Calculated properties

revPBE gives Cr₃NbN₄ (space group P4/mmm) a net spin moment of 1.01 μB per atom. GGA-PBEsol predicts that ordered InP₀.₂As₀.₄Sb₀.₄ (space group Cm) (-2.4% (010) biaxial strain) has a volume of 29.2 Å³ per atom. r²SCAN gives ordered NiGe₀.₂₅Si₀.₇₅ (space group R3) a volume of 11.5 Å³ per atom. GGA-PBEsol predicts that TiTaRu₂ (space group P4/mmm) has a volume of 14.8 Å³ per atom. GGA-PBE gives ordered GaAs₀.₆Sb₀.₄ (space group Cm) (-0.75% (001) biaxial strain) an E_strained − E_unstrained of 1.087 meV per atom and a half-trace of the in-plane stress tensor (compression negative) of -0.824 GPa. GGA-PBE predicts that Ag2Ni3Sn2 (space group C2/m) has a lattice parameter a of 11.99 Å, a length of lattice vector b of 4.056 Å, a lattice parameter c of 5.405 Å, a mass per unit volume of 8.463 g cm⁻³, a mean NN distance of 2.597 Å and a β (conventional cell) of 110.1 °. LAK gives BaSrPt10 (space group P6/mmm) a density of states within about 0.4 eV of the Fermi energy of 0.705 states/eV per atom. SevenNet-l3i5 (machine-learned potential) gives SnSi₁₁ (space group P3m1) a volume of 21.5 Å³ per atom. SevenNet-l3i5 (machine-learned potential) predicts that Nb2VCN2 (space group I4mm) has a volume of 10.5 Å³ per atom. rev-vdW-DF2 predicts that Cd4SSe3 (space group P4/mmm) has a ΔE_f of -0.51 eV/atom. GGA-PBE predicts that Fe₂AlB₂ (space group Cmmm) (+0.5% (100) biaxial strain) has a net spin moment of 0.53 μB per atom. Experiment gives unstrained Fe2AlB2 (Cmmm) a saturation moment per atom of 0.48 μB (2 K, saturation magnetisation). PBEsol0 gives ScInO₃ (space group R3̄) a theoretical E_gap of 5.50 eV. vdW-DF-cx predicts that ScAg₂ (space group P6/mmm) (at 3 GPa) has a volume of 18.1 Å³ per atom. GGA-PBE predicts that CrGa₄ (space group C2/m) has a lattice parameter a of 9.068 Å, a length of lattice vector b of 3.816 Å, a lattice parameter c of 6.203 Å, a mass per unit volume of 6.814 g cm⁻³, a mean NN distance of 2.707 Å and a β (conventional cell) of 131.3 °. r²SCAN predicts that TiTaSi₂ (space group Pm) (at 2.5 GPa) has a density of states within about 0.4 eV of the Fermi energy of 0.482 states/eV per atom. GGA-PBE gives KYPt₂Sb₂ (space group Pmm2) a lattice parameter a of 3.778 Å, a length of lattice vector b of 4.742 Å, a lattice parameter c of 8.187 Å, a mass per unit volume of 8.624 g cm⁻³ and a mean NN distance of 2.820 Å.